First-principles data

HSE06 predicts that CrCo2In (I4/mmm) has a theoretical bandgap energy of 0.00 eV.
GGA-PBEsol gives tetragonal Y₂AsN (P4/mmm, no. 123) (at a pressure of 10 GPa) a lowest Γ-point phonon frequency excluding acoustic modes (imaginary reported as negative) of -136.6 cm-1.
GGA-PBEsol predicts that Ti2Ru3Al (P4/mmm) has a formation energy per atom of -0.76 eV atom⁻¹.
HSE06+D3(BJ) gives monoclinic WMo₂S₂Se₄ (Cm, no. 8) a formation energy per atom of -0.83 eV atom⁻¹.
B3LYP gives chalcopyrite LiGaSe₂ a theoretical bandgap energy of 3.46 eV. Measurements on it find a band gap of 3.4 eV (powder, optical band gap).
DD-RSH-CAM gives trigonal AlB₅N₆ (P3m1, no. 156) ((0001) biaxial strain, ε = +0.75%) a theoretical minimum direct band gap of 7.370 eV.
r²SCAN predicts that tetragonal Ru₂Rh₄In₅Ga (I4mm, no. 107) (uniaxial [110] strain of +1%) has a lattice constant a of 4.506 Å, a c-axis length of 18.91 Å, a D_calc of 10.88 g/cm^3, a mean nearest-neighbour distance of 2.719 Å, a shortest Ga–neighbor distance in the first coordination shell of 2.650 Å and a longest Ga bond length in the first coordination shell of 3.210 Å.
r²SCAN gives tetragonal Fr₂RhF₅ (P4/mmm, no. 123) ((001) biaxial strain, ε = -1%) a lowest Γ-point phonon frequency excluding acoustic modes (imaginary reported as negative) of 43.72 cm-1.
r2SCAN-L predicts that orthorhombic Sc₃AlO (Pmmm, no. 47) (at the lattice parameters of Sc₃InO) has a mean density of states in a window of roughly ±0.2 eV centred on E_F of 0.574 states/eV per atom.
MACE-MPA-0 (machine-learned potential) predicts that Au2SnSb (R3m) has a B_0 of 67 GPa.
GGA-PBEsol predicts that δ-Pd₂Al₃ ((11-20) biaxial strain, ε = +1%) has a mean density of states in a window of roughly ±0.2 eV centred on E_F of 0.235 states/eV per atom, an energy relative to the unstrained structure of 2.318 meV per atom and an average in-plane stress (tensile positive) of 2.410 GPa.
GGA-PBEsol predicts that rhombohedral NaScPoTe (R-3m, no. 166) has a formation energy per atom of -1.05 eV atom⁻¹.
HSE06 predicts that monoclinic RbKLiAs (P2₁/m, no. 11) (remark: doubtful) has a harmonic mean of the directional hole effective masses of 3.217 m_e.
SevenNet-l3i5 (machine-learned potential) predicts that monoclinic Cs₂Ga₂As₂O (C2/m, no. 12) has a formation energy per atom of -0.79 eV atom⁻¹.
GGA-PBEsol gives Mo4WRu (P4/mmm) a B_0 of 290 GPa.
r2SCAN+rVV10 predicts that GaZrCN (R3m) has a formation energy per atom of -0.53 eV atom⁻¹.
MVS gives trigonal Ga₄N₃As (P3m1, no. 156) (uniaxial [1-100] strain of +1.5%) a mean density of states in a window of roughly ±0.2 eV centred on E_F of 0.054 states/eV per atom.
OFR2 gives orthorhombic TaMoRuPt (Pmmm, no. 47) an average volume per atom of 15.2 Å^3/atom.
HSE06 gives tetragonal RbCdP (P4/nmm, no. 129) a theoretical bandgap energy of 1.08 eV.
r²SCAN predicts that monoclinic MgCd₃S₃Se (Cm, no. 8) has a static dielectric constant of 8.5.
r²SCAN predicts that tetragonal CaCu₂GeSi (I4mm, no. 107) has a D_calc of 5.352 g/cm^3, a mean nearest-neighbour distance of 2.533 Å, a lattice constant a of 4.077 Å, a c-axis length of 10.00 Å and an average nearest-neighbor distance at the 4-coordinate Cu site of 2.410 Å.
GGA-PBEsol gives CaAuAg (Imm2) a formation energy per atom of -0.50 eV atom⁻¹.
SevenNet-l3i5 (machine-learned potential) predicts that orthorhombic AlScZr₂ (Pmm2, no. 25) (remark: doubtful: it relaxed to a cell whose proportions differ from the given one's by over 8%) has a lowest Γ-point phonon frequency excluding acoustic modes (imaginary reported as negative) of 82.17 cm-1.
r²SCAN predicts that tetragonal SrCaW₂O₈ (I-4, no. 82) has a formation energy per atom of -2.88 eV atom⁻¹.